DFT results

At the HISS level, the (010) MnFeB2 surface (space group Amm2, no. 38) (5.8 Å thick film) shows a theoretical energy band gap of 0.0 eV.
At the BLYP level, the (001) VNiGe surface (space group P21/m, no. 11) (6.7 Å thick film) shows a theoretical energy band gap of 0.0 eV.
According to HSE06, the (101) BaRh2B2 surface (space group I4/mmm, no. 139) (7.3 Å thick film) has a theoretical energy band gap of 0.0 eV.
According to EV93, Rh5Zn (space group P4/mmm, no. 123) has a theoretical energy band gap of 0.0 eV.
At the r²SCAN level, Rb2VCl4Br2 (space group I4/mmm, no. 139) shows a theoretical energy band gap of 0.0 eV.
At the HSE06 level, the (001) UPt surface (space group Cmcm, no. 63) (6.0 Å thick film) shows a theoretical energy band gap of 0.0 eV. Measurements on bulk UPt (phase not stated) find a band gap of 0 eV (a metal, no gap).
At the HISS level, SnGeTe3 (space group P-31m, no. 162) shows a theoretical energy band gap of 0.0 eV.
According to PBEsol, the (10-10) surface of WPt5 (space group R32) (8.3 Å film) has a theoretical energy band gap of 0.0 eV.
According to LDA, the (100) Mg3ZnAl surface (space group C2/m, no. 12) (10.4 Å thick film) has a theoretical energy band gap of 0.0 eV.
At the HISS level, a sheet of CdI2-type SiS2 (1 layer thick) shows a theoretical energy band gap of 2.7 eV.
At the r2SCAN+D3(BJ) level, the (100) ScGeTaO6 surface (space group P42nm, no. 102) (7.0 Å thick film) shows a theoretical energy band gap of 3.3 eV.
At the HSE06 level, the (11-20) ordered MgSe0.25Te0.75 surface (space group R3m, no. 160) (4.5 Å thick film) shows a theoretical energy band gap of 3.8 eV.
At the HISS level, the (001) Ba2InTe4 surface (space group P21/m, no. 11) (9.3 Å thick film) shows a theoretical energy band gap of 0.0 eV.
At the HSE06 level, a (001) film of NbRh (about 11 Å thick, with Ta for the outermost Nb) shows a theoretical energy band gap of 0.0 eV.
At the HISS level, the (010) Ba6O5F surface (space group C2/m, no. 12) (17.4 Å thick film) shows a theoretical energy band gap of 0.0 eV.
According to r²SCAN, the (001) Mg2YAu surface (space group Cmcm, no. 63) (12.0 Å thick film) has a theoretical energy band gap of 0.0 eV.
At the vdW-DF-C09 level, the (001) BaCuSn2 surface (space group Cmcm, no. 63) (4.6 Å thick film) shows a theoretical energy band gap of 0.0 eV.
According to B3PW91, Cd5HgS2Se4 (space group P1, no. 1) has a theoretical energy band gap of 1.7 eV.
According to HSE06, a sheet of SnHfSe3 (space group P21/m, no. 11) (2L) has a theoretical energy band gap of 0.5 eV.
At the HSE06 level, the (010) surface of NiWO4 (space group P2/c) (11.2 Å film) (remark: not the ground state) shows a theoretical energy band gap of 3.6 eV. In the lab, bulk NiWO4 (monoclinic wolframite, P2/c) shows a band gap of 3.0 eV (powder, 300 K, optical absorption).
At the sX-LDA level, Pb2TeO5 (space group C2/m) shows a theoretical energy band gap of 2.5 eV.
According to r²SCAN, the (010) ScNiGa2 surface (space group Cmcm, no. 63) (4.7 Å thick film) has a theoretical energy band gap of 0.0 eV.
According to BEEF-vdW, Hf2CSb (space group P63/mmc, no. 194) has a theoretical energy band gap of 0.0 eV.
At the HSE06 level, AlB2-type TiB2 shows a theoretical energy band gap of 0.0 eV. Measurements on it find a band gap of 0 eV (a metal, no gap).